Computed values

Crystal, Symmetry, Case, Method, Remark, Highest zone-center phonon frequency [cm⁻¹], experiment
tetragonal YHfTaO6 (yttrium hafnium tantalum oxide), "P42nm, #102", -, r2SCAN meta-GGA, without LO-TO splitting, 826, -
KLiCu2Br4, I222, "+1% uniaxial strain along [010], other dimensions held", HISS, without LO-TO splitting, 308, -
rhombohedral KLu2FeS6 (potassium lutetium iron sulfide), "R-3, #148", -, r2SCAN meta-GGA, without LO-TO splitting, 317, -
tetragonal Ba-Cu-Sn compound BaCuSn3, "I4mm, #107", -, HSE06 hybrid DFT, without LO-TO splitting, 166, -
tetragonal Ti-Ag-Zn-Ga compound TiAgZnGa, "P4mm, #99", -, PET-OMAD-S (machine-learned potential), without LO-TO splitting, 230, -
rhombohedral TlYTe2 (thallium yttrium telluride), "R3m, #160", lattice parameters set to TlBiTe2 values, HSE06 hybrid DFT, without LO-TO splitting, 170, -
1T-TiTe2, P-3m1, -, DFT-LDA, without LO-TO splitting, 278, -
WRuNi2, I4/mmm, -, DFT (PBEsol), without LO-TO splitting, 245, -
orthorhombic gallium tantalate, "Cmmm, #65", +2% strain applied along the [100] axis, DFT (PBEsol), without LO-TO splitting, 787, -
Rh3Si, P4/mmm, -, MACE-MPA-0 (machine-learned potential), without LO-TO splitting, 320, -
rhombohedral MgAl2SnO6 (magnesium aluminum tin oxide), "R3, #146", "biaxial ε_∥ = +0.5%, (0001) plane", DFT (PBEsol), without LO-TO splitting, 681, -
HfZr2Ru3, P4/mmm, -4.5% uniaxial strain along [001], HSE06 hybrid DFT, without LO-TO splitting, 303, -
ilmenite-type lithium niobate, -, "biaxial ε_∥ = +1%, (11-20) plane", DFT (PBEsol), without LO-TO splitting, 772, "unstrained LiNbO3 (R-3): highest zone-centre phonon 738 cm⁻¹ (powder, Raman scattering)"
Na2AgCl3, Immm, +1% biaxial strain in the (001) plane, r2SCAN meta-GGA, without LO-TO splitting, 182, -
rhombohedral C2Si3Ge5, "R3m, #160", -, DFT (PBEsol), without LO-TO splitting, 636, -
SnPtSe4, Imma, -, DFT (PBEsol), without LO-TO splitting, 230, -
tetragonal Ba2CdWO6 (barium cadmium tungsten oxide), "I4/m, #87", -, SevenNet-l3i5 (machine-learned potential), without LO-TO splitting, 770, "Ba2CdWO6 (Fm-3m): highest zone-centre phonon 845 cm⁻¹ (powder, Raman)"
tetragonal magnesium chloride, "I-42d, #122", -, DFT (PBEsol), without LO-TO splitting, 353, -
KTlTeSe4, Cm, +0.8% biaxial strain in the (001) plane, r2SCAN meta-GGA, without LO-TO splitting, 257, -
AuAgIn4, P2/m, on the lattice of AuAgSn4, DFT (PBEsol), without LO-TO splitting, 133, -
L10 NiFe, P4/mmm, +1.5% uniaxial strain along [100], optPBE-vdW, without LO-TO splitting, 279, -
cubic Fe-Ni compound FeNi7, "Fm-3m, #225", -, HSE06 hybrid DFT, without LO-TO splitting, 299, -
YZnAsS, R-3m, -, HSE06+D3(BJ), without LO-TO splitting, 330, -
tetragonal Mg-Y-Zn compound Mg3YZn4, "P4/mmm, #123", -, PET-OMAD-S (machine-learned potential), without LO-TO splitting, 252, -
rhombohedral Pb5Se4Te, "R-3m, #166", "biaxial ε_∥ = +2%, (0001) plane", r2SCAN meta-GGA, without LO-TO splitting, 141, -
rhombohedral TaCu3S3Te, "R3m, #160", [0001]–[1-100] shear strain: +3.38%, PET-MAD-S 1.6 (machine-learned potential), without LO-TO splitting, 417, -
h-Al2Ti, -, [100]–[001] shear strain: +4.5%, DFT (PBEsol), without LO-TO splitting, 379, -
rhombohedral TlTaF6 (thallium tantalum fluoride), "R-3, #148", -, DFT (PBEsol), without LO-TO splitting, 678, -
hexagonal In2C (indium carbide), "P63/mmc, #194", -, HSE06 hybrid DFT, without LO-TO splitting, 481, -
tetragonal Cu4P (copper phosphide), "I4/m, #87", -, SOGGA, without LO-TO splitting, 237, -
trigonal platinum ditelluride, "P-3m1, #164", [1-100]–[11-20] shear strain: +0.75%, r2SCAN meta-GGA, without LO-TO splitting, 169, -
orthorhombic SrYCuS3 (strontium yttrium copper sulfide), "Cmcm, #63", -, PET-OMAD-S (machine-learned potential), without LO-TO splitting, 304, -